Calculated properties

When Tl2PdF3Br in Amm2, No. 38 is calculated with PBEsol, the cell volume per atom is 21.8 Å^3/atom.
We ran HSE06 on Au2Cu3 in I4/mmm, No. 139 (under an applied pressure of 12 GPa) and found that its cell volume per atom is 13.2 Å^3/atom.
We ran rigid-ion Morse (force field) on hexagonal delafossite ScCuO2 (under an applied pressure of 2.5 GPa) and found that its cell volume per atom is 12.5 Å^3/atom. In the lab, ScCuO2 (P63/mmc) at ambient pressure shows a volume of 12.74 Å³/atom (290 K, diffraction).
When CdS in R3m, No. 160 (+2.25% biaxial strain parallel to (0001)) is calculated with LDA, the cell volume per atom is 24.5 Å^3/atom. Measurements on unstrained CdS (F-43m) find a volume of 24.81 Å³/atom (diffraction).
We ran PET-OMat-S (machine-learned potential) on LaGd2In3 in P4/mmm, No. 123 (remark: doubtful: it relaxed to a cell whose proportions differ from the given one's by over 8%) and found that its cell volume per atom is 28.6 Å^3/atom.
When H in P6_3/mmc, No. 194 (under an applied pressure of 1 GPa) is calculated with LDA, the cell volume per atom is 6.3 Å^3/atom.
When TaMnIrTl in F-43m is calculated with HSE06, the cell volume per atom is 15.8 Å^3/atom.
We ran HSE06+D3(BJ) on PdPtSn2S8 in P-1, No. 2 (+3.6% biaxial strain parallel to (100)) and found that its cell volume per atom is 20.4 Å^3/atom.
We ran r²SCAN+D3(BJ) on Zr2SnS2Se4 in P3m1, No. 156 (uniaxially strained by -1.2% along [11-20]) and found that its cell volume per atom is 24.6 Å^3/atom.
We ran PET-OMat-S (machine-learned potential) on YScPt4Al2 in P-6m2, No. 187 and found that its cell volume per atom is 18.1 Å^3/atom.
We ran optPBE-vdW on TiNbMoSi6 in P2, No. 3 and found that its cell volume per atom is 14.4 Å^3/atom.
When La2Rh2Ag in P2/m, No. 10 is calculated with PBEsol, the cell volume per atom is 22.8 Å^3/atom.
When Sr4Au4Bi3Sb in P-43m, No. 215 is calculated with HSE06, the cell volume per atom is 29.8 Å^3/atom.
When NaSe in Immm, No. 71 is calculated with r2SCAN, the cell volume per atom is 24.8 Å^3/atom.
We ran r²SCAN+D3(BJ) on Al2TeSe in P-6m2, No. 187 and found that its cell volume per atom is 28.0 Å^3/atom.
We ran PBEsol on Ca2H2O2ClBr in P3m1 and found that its cell volume per atom is 16.1 Å^3/atom.
We ran HSE06 on MgCd2HgTe4 in P-42m, No. 111 (under an applied pressure of 3 GPa) and found that its cell volume per atom is 32.7 Å^3/atom.
When MgO in Fm-3m, No. 225 is calculated with PET-OMat-S (machine-learned potential), the cell volume per atom is 9.6 Å^3/atom. When it is measured, the volume is 9.35 Å³/atom (300 K, diffraction).
We ran r2SCAN on Si7C in I-42m, No. 121 (under an applied pressure of 7.5 GPa) and found that its cell volume per atom is 16.2 Å^3/atom.
We ran PBEsol on Hg2Cd3S4Se in R3m and found that its cell volume per atom is 25.6 Å^3/atom.
We ran r²SCAN+SOC on Ba2CdAs2 in Cmc21 and found that its cell volume per atom is 32.9 Å^3/atom. As measured, it has a volume of 32.18 Å³/atom (150 K, diffraction).
We ran r2SCAN on MgHg4Te5 in I-4m2 and found that its cell volume per atom is 35.2 Å^3/atom.
We ran PBEsol on Sr2Ru4Ge2AsP in Amm2, No. 38 (-1% biaxial strain parallel to (100)) and found that its cell volume per atom is 18.0 Å^3/atom.
When MgHgZnTe3 in Imm2, No. 44 is calculated with HSE06, the cell volume per atom is 32.6 Å^3/atom.